Computed values

rhombohedral gallium telluride (GaTe) [R3m] by PBE+D3(BJ) (remark: doubtful: the gap is so narrow that the bands may be crossed or inverted) -> calculated smallest direct gap 0.467 eV; vs measured: GaTe (P63/mmc): smallest direct gap = 1.45 eV (film, optical transmission)
cubic cesium antimonide [Fm-3m], -1% strain applied along the [110] axis by PBE+rVV10L (remark: doubtful) -> hole mass (harmonic mean over directions) 0.711 m_e
orthorhombic MnPdCoNi5 [Pmm2] by PW91 -> volume 11.7 Å³ per atom
wurtzite SiGe [P63mc], at 2 GPa by PBE0@PBE -> calculated band gap 1.52 eV; vs measured: Si0.5Ge0.5 (alloy, amorphous): optical gap = 1.43 eV (film, hydrogenated a-Si,Ge:H, about 50 at.% Ge, magnetron sputtered, Tauc plot)
orthorhombic neodymium oxychloride (NdOCl) [Cmme] by PBE -> longest distance from O to its first shell of neighbours 2.338 Å
orthorhombic In4SbBi3 [Amm2], -0.8% strain applied along the [010] axis by PBEsol -> volume 28.8 Å³ per atom
monoclinic WReSnSe6 [Cm], +2% (001) biaxial strain by PBE+D3(BJ) -> volume 22.0 Å³ per atom
spinel ZnIn2O4 [Fd-3m], -1% uniaxial strain along [111] by LDA -> electron effective mass 0.16 electron masses